Simulation summary

WLiRbO4 (space group P31c, no. 159) / vdW-DF-cx / electron effective mass 0.60 m0
Rh2Ir3Cr (space group Amm2, no. 38) / DFT-r2SCAN / V/N 13.6 Å³/atom
In2BeSiN4 (space group I-42m, no. 121) / DFT-HSE06 / computed band gap 2.61 eV
tetradymite-type Bi2Te2Se (space group R-3m), +4.5% uniaxial strain along [11-20] / PBE0 / computed lowest direct band-gap energy E_dir 0.873 eV [observed: unstrained Bi2Te2Se (R-3m): band gap = 0.29 eV (maximum of Bi2Te3-Bi2Se3 alloy series, near this composition)]
cubic silicon nitride / revTPSS / V/N 8.3 Å³/atom [observed: Si3N4 (P63/m): volume = 10.42 Å³/atom (diffraction)]
Al2Fe3Ti (space group P4/mmm, no. 123) / DFT-PBEsol / unit cell dimension a 2.881 Å / unit cell dimension c 8.548 Å / D_calc 6.303 g/cm³ / ⟨d_NN⟩ 2.481 Å / minimum first-shell coordination distance d_min of Ti 2.493 Å / distance from Ti to its farthest first-shell neighbor 2.493 Å
In2B3As3Sb2 (space group Imm2) / PET-OMat-S (machine-learned potential) / VRH shear modulus G 19.48 GPa / Young's modulus E in the Hill approximation 53.39 GPa / VRH Poisson's ratio 0.371 / polycrystalline longitudinal sound velocity 4.068 km s⁻¹ / isotropic aggregate V_S 1.845 km s⁻¹ / Debye temperature (elastic) 223.8 K
In4AgTa5 (space group P4/mmm, no. 123), external pressure of 8 GPa / DFT-r2SCAN / refractive index n (λ = 193 nm) 1.985 / k (193 nm) 2.614
Ga3In2P4Sb (space group Cm, no. 8), uniaxial strain ε = +2.4% along [010] / DFT-HSE06 / computed lowest direct band-gap energy E_dir 1.495 eV
Pt2Zr2S6TeSe (space group P1, no. 1) / r2SCAN+D3(BJ) / E_form -1.06 eV/atom
C4H3OsO4P (space group Cc, no. 9), at the lattice parameters of C4H3FeO4P / HSE06+D3 / ⟨d_NN⟩ 1.286 Å / average of the 4 shortest interatomic distances from the Os site 1.921 Å
InZr2B (space group R-3m, no. 166) / TASK / computed band gap 0.00 eV
Au4Ge (space group P4/nbm) / rMS-RPBEl (remark: doubtful: it includes the strain energy of another functional's geometry) / E_form 0.03 eV/atom
Co6Ge5Al (space group Cmmm, no. 65) / r2SCAN+rVV10 / average DOS within approximately ±0.4 eV of the Fermi level 0.246 states/eV per atom / degree of spin polarisation around E_F 25.34 % / maximum local spin moment 0.953 μB
Ba5SnS6 (space group C2/m), +3% biaxial strain in the (100) plane / DFT-r2SCAN / V/N 32.6 Å³/atom
SnGa2Cu3 (space group Amm2, no. 38) / DFT-PBEsol / average DOS within approximately ±0.2 eV of the Fermi level 0.367 states/eV per atom
antimony trioxide (space group P21/m, no. 11), external pressure of 6 GPa / r2SCAN+D3(BJ) / V/N 14.9 Å³/atom [observed: Sb2O3 (Fd-3m) at ambient pressure: volume = 17.17 Å³/atom (diffraction)]
YNaCl2Br2 (space group R3m, no. 160) / DFT-PBEsol / V/N 27.1 Å³/atom
IrSiP (space group Pmn21, no. 31), +1.5% biaxial strain parallel to (010) / DFT-r2SCAN / unit cell dimension a 2.910 Å / lattice parameter b 5.238 Å / unit cell dimension c 6.108 Å / D_calc 8.963 g/cm³ / ⟨d_NN⟩ 2.328 Å / minimum first-shell coordination distance d_min of Si 2.303 Å
SnPb4STe4 (space group I4/mmm, no. 139) / PET-OMAD-S (machine-learned potential) / lowest zone-center optical phonon frequency (negative if imaginary) -122.7 cm⁻¹
Mn2PdGaN (space group P4/mmm, no. 123) / MS-PBEl (remark: not the ground state; doubtful: it relaxed to a cell whose proportions differ from the given one's by over 8%) / net magnetic moment μ 1.39 μB/atom
TlHgF3 (space group Pm-3m) / HSE06+BSE / lowest direct exciton binding energy 0.912 eV / lowest bright exciton energy 4.441 eV / strong-absorption onset (α = 10 μm⁻¹) 4.210 eV / optical reflectance for 589 nm light 10.89 % / refractive index n (λ = 589 nm) 1.985
Ga2Mn3Si (space group Cmmm, no. 65), at the lattice parameters of Mn3Al2Si / PBEsol+DMFT / computed band gap 0.00 eV
MnCu5Sb (space group P4/mmm) / DFT-PBEsol / E_form 0.16 eV/atom